DFT results

Q: What does HSE06 give for Fe2InB2 (space group Cmmm) (on the lattice of Fe2AlB2)?
A: The net spin moment is 0.66 μB per atom.

Q: What does LDA give for Cu1 F6 Mg1 Na1 (space group P312)?
A: The net spin moment is 0.22 μB per atom.

In the lab, FeCo2Ge (Fm-3m) shows a saturation moment per atom of 1.385 μB (full-Heusler).
Task: estimate the LAK result for L21 FeCo2Ge.
Answer: net spin moment 1.50 μB per atom

In the lab, unstrained Fe3Ge (Fm-3m) shows a saturation moment per atom of 1.323 μB (saturation magnetisation).
Q: What does BEEF-vdW give for D03 Fe3Ge (+2.4% uniaxial strain along [111], other dimensions held)?
A: The net spin moment is 1.54 μB per atom.

Q: What does PBEsol give for Co4 Ir1 Ti1 (space group F-43m)?
A: The net spin moment is 0.98 μB per atom.

Task: estimate the PBEsol result for PtCo2Al (space group I-4m2).
Answer: net spin moment 0.68 μB per atom

Q: What does BEEF-vdW give for IrNi5 (space group Cmmm) (-2.25% biaxial strain in the (010) plane, other dimensions held)?
A: The net spin moment is 0.58 μB per atom.

Task: estimate the r2SCAN result for ordered Fe2Sb0.5As0.5 (space group Imma).
Answer: net spin moment 1.81 μB per atom

Q: What does HSE06 give for LaCoNiP2 (space group I-4m2)?
A: The net spin moment is 0.44 μB per atom.

Task: estimate the N12 result for Cu1 Ni1 O2 (space group C2/m) (+0.5% biaxial strain in the (001) plane).
Answer: net spin moment 0.25 μB per atom

Task: estimate the r2SCAN result for Bi2 Mn1 (space group Pnnm) (on the lattice of MnSb2).
Answer: net spin moment 0.70 μB per atom

Measurements on unstrained Co2FeAl (Fm-3m) find a saturation moment per atom of 1.35 μB (polycrystal, 4.2 K, SQUID magnetometry).
Task: estimate the LDA result for Co2FeAl (space group Fm-3m) (-1% biaxial strain in the (001) plane).
Answer: net spin moment 1.19 μB per atom